First-principles data

When Hf2SiN4 (space group Cc) is calculated with PET-OMat-S (machine-learned potential) (remark: without LO-TO splitting), the highest optical phonon frequency at Γ is 868 cm^-1.
When trigonal ordered Cd$_{0.5}$Hg$_{0.5}$Te (space group P3m1, no. 156) (at a pressure of 4 GPa) is calculated with DFT (LDA) (remark: without LO-TO splitting), the highest optical phonon frequency at Γ is 172 cm^-1.
We ran DFT (LDA) on SrAl4 (space group I4/mmm) (-0.8% biaxial strain in the (100) plane) (remark: without LO-TO splitting) and found that its highest optical phonon frequency at Γ is 396 cm^-1.
When orthorhombic RuSe$_{2}$ (space group Pnnm, no. 58) (cell parameters taken from FeSe$_{2}$) is calculated with DFT-PBE (remark: without LO-TO splitting), the highest optical phonon frequency at Γ is 332 cm^-1.
When PdFeCo3Ni3 (space group P4mm) is calculated with MACE-MPA-0 (machine-learned potential) (remark: without LO-TO splitting), the highest optical phonon frequency at Γ is 235 cm^-1.
In the lab, unstrained TaP (non-centrosymmetric body-centred tetragonal (NbAs type), I41md) shows a highest zone-centre phonon of 410.9 cm⁻¹ (single crystal, 300 K, polarized micro-Raman). We ran PET-MAD-S 1.6 (machine-learned potential) on hexagonal TaP (space group P$\bar{6}$m2, no. 187) (cell parameters taken from MoP) (remark: without LO-TO splitting) and found that its highest optical phonon frequency at Γ is 429 cm^-1.
When tetragonal BiTaNa$_{2}$O$_{6}$ (space group P4/mmm, no. 123) is calculated with DFT-PBE (remark: without LO-TO splitting), the highest optical phonon frequency at Γ is 727 cm^-1.
We ran MACE-MPA-0 (machine-learned potential) on hexagonal BaLiP (space group P$\bar{6}$2m, no. 189) (+2.4% biaxial strain in (0001), no Poisson relaxation) (remark: without LO-TO splitting) and found that its highest optical phonon frequency at Γ is 252 cm^-1.
We ran PET-OMat-S+D3(BJ) (machine-learned potential) on trigonal Sb$_{3}$Al$_{3}$PAs$_{5}$ (space group P3m1, no. 156) (remark: without LO-TO splitting) and found that its highest optical phonon frequency at Γ is 442 cm^-1.
When W3AlC2 (space group P63/mmc) is calculated with DFT-PBEsol (remark: without LO-TO splitting), the highest optical phonon frequency at Γ is 665 cm^-1.
We ran MACE-MPA-0 (machine-learned potential) on HfZrN2 (space group P4/nmm) (remark: without LO-TO splitting) and found that its highest optical phonon frequency at Γ is 453 cm^-1.
Experimentally, unstrained ZnS (F-43m) has a highest zone-centre phonon of 277.5 cm⁻¹ (16 K, Raman scattering). When sphalerite (ZnS) ([110], [001] shear strain component = +4.5%) is calculated with WC (remark: without LO-TO splitting), the highest optical phonon frequency at Γ is 293 cm^-1.